DFT results

## rhombohedral Na2HfSeO6 (R-3), at the lattice parameters of Na2HfTeO6
MACE-MPA-0 (machine-learned potential) results
minimum optical phonon frequency ω_min at the Γ point (imaginary modes negative): 46.80 1/cm

## cubic NaGaH4 (F-43m)
r²SCAN+D4 results
remark: without LO-TO splitting
highest phonon wavenumber at q = 0 (without LO–TO splitting): 1940 1/cm

## tetragonal NbCu2 (I4/mmm)
HSEsol results
bulk modulus B: 167 GPa

## hexagonal Mg6PtIn2 (P-62m)
vdW-DF-cx results
ΔH_f: -0.3 eV per atom

## rhombohedral LiAlSn2O6 (R3)
N12 results
average ε_∞: 3.883
static refractive index n(0) averaged over directions: 1.970
birefringence n_∥ − n_⊥ relative to the optic axis: -0.007

## tetragonal Pb2CrO4 (I4/mmm)
HISS results
near-Fermi-level density of states (DOS, window half-width ≈ 0.2 eV): 0.117 states/eV per atom
near-E_F spin polarization: 73.92 %
largest on-site spin moment: 1.912 μ_B

## B19 TiAu, (001) in-plane biaxial strain of +0.5%
DFT (PBEsol) results
mean Fermi speed: 3.162 10⁵ m/s
near-E_F spin polarization: 9.44 %
largest on-site spin moment: 0.446 μ_B
E_strained − E_unstrained: 0.685 meV per atom
average in-plane stress (σ_xx + σ_yy)/2 (tensile > 0): 1.183 GPa
observed: unstrained TiAu (orthorhombic Pmma): ordered moment 0.15 μB (for Ti, neutron diffraction)

## orthorhombic Na2GeBr2Cl2 (Cmmm), +3% uniaxial strain parallel to [010]
HLE16 results
remark: doubtful
average ε_∞: 2.919
static refractive index n(0) averaged over directions: 1.709

## CsAgSeF6 (P312)
DFT (PBEsol) results
elastic stiffness constant C33: 20.46 GPa
elastic stiffness constant C44: 8.58 GPa
polycrystalline Poisson's ratio ν (Hill average): 0.370
v_L (polycrystal): 2.781 km/s
transverse acoustic velocity v_T in polycrystalline form: 1.262 km/s
Debye temperature from elastic wave velocities: 153.2 K

## tetragonal RbSrH2F (P4/mmm)
DFT-LDA results
volume: 20 Å³ per atom

## trigonal Cr2MoVN4 (P3m1)
r²SCAN+rVV10 results
volume: 9 Å³ per atom

## Li2ThPbSe4 (P2/m)
r2SCAN meta-GGA results
avg. NN distance at the Pb site (6 neighbors): 3.044 Å